Simulation summary

Compound, Symmetry, System, Functional, Remark, Result, measured
Sc16In15GaS48, P1, -, HSE06+D3, -, energy of formation -1.43 eV/atom, -
wurtzite-derived BeN2Si, -, -, HSE06, -, computed least direct gap 6.66 eV; density 3.26 g/cm³; energy above competing phases -140 meV/atom, "density 3.24 g/cm³ (298 K, X-ray)"
tetragonal BCuHg2Se4, I-4, -, r2SCAN, -, computed band gap 0.00 eV, -
tetragonal Ca3Se4Sn, P4/mmm, -, r²SCAN+rVV10, -, volume 26.2 Å³/atom, -
monoclinic Bi4CaO9, P2/c, (111)-oriented surface, r2SCAN, -, ionization energy 6.60 eV, -
trigonal GaHSiSr, P3m1, -, HSE06, -, computed band gap 0.92 eV, -
trigonal AlO3Si, P-31m, -, "the study of doping limits (r²SCAN, against HSE06's band edges)", -, n-type doping limit below the conduction-band bottom 2.43 eV; p-type doping limit above the valence-band top 1.73 eV, -
tetragonal Hg3Zr5, I4/mcm, -, r2SCAN, -, largest atomic moment 0.47 μB; magnetisation 0.21 T; size of the spin polarisation at Fermi level 3 %; lead of parallel spins over the best other order 6 meV per magnetic atom, -
triclinic Ag8CoF28Sc4Zn3, P-1, -, r2SCAN, -, density 4.99 g/cm³; energy above competing phases 14 meV/atom; cohesive energy 4.30 eV/atom, -
orthorhombic BiInSn2, Pmmn, (101)-oriented surface, RPBE, -, work function 3.76 eV, -
10H-SiC, P3m1, -, HSE06, -, net moment 0.00 μB/atom, -
rhombohedral Sb3Te6Y, R3m, -, r2SCAN, -, volume 34.3 Å³/atom, -
Ga2MoO6, P42/mnm, (110) surface, r²SCAN+rVV10, "on (110), with the saddle 1.31 eV below the gas", barrier to splitting gaseous H2O in the try's functional 0.00 eV, -
Sr7CaMn4Ge8O4S24, Cm, -, r2SCAN, -, largest atomic moment 4.18 μB; magnetisation 0.00 T; lead of parallel spins over the best other order -13 meV per magnetic atom, -
orthorhombic O4Rb3Ta, Pnma, -, DD-RSH-CAM with spin-orbit coupling, -, computed excess of the least direct gap over the band gap by DD-RSH-CAM 0.03 eV, -
rhombohedral Cu3Mg2Os, R-3m, (02-21)-oriented surface, r2SCAN, -, surface energy 1.62 J/m2, -
inverse spinel In2MgO4, Imma, -, r²SCAN+rVV10, -, density 6.07 g/cm³; energy above competing phases 38 meV/atom; cohesive energy 4.82 eV/atom, -
monoclinic Hf6NSc, C2/c, -, PBEsol, -, net moment 0.00 μB/atom, -
tetragonal B4Fe4Pr, P42/n, -, r2SCAN, 4f moments left out, net moment 0.00 μB/atom, -
monoclinic In5Se7Tl, P21/m, -, r²SCAN+rVV10, -, volume 26.1 Å³/atom, volume 25.80 Å³/atom (diffraction)
Bi7ZrGe8Te20, P3m1, -, r²SCAN+D4, -, net moment 0.00 μB/atom, -
hexagonal Bi3Ga3Zr10, P-62m, -, r2SCAN, -, volume 22.0 Å³/atom, -
hexagonal Ru2Sc, P63/mmc, -, r²SCAN+rVV10, -, density 8.55 g/cm³; energy above competing phases -20 meV/atom; cohesive energy 6.25 eV/atom; states at Fermi level 1.00 per eV per atom, -
Ag2HgSnTe2Se2, P1, (001) surface, r²SCAN+rVV10, -, surface energy 0.39 J/m2, -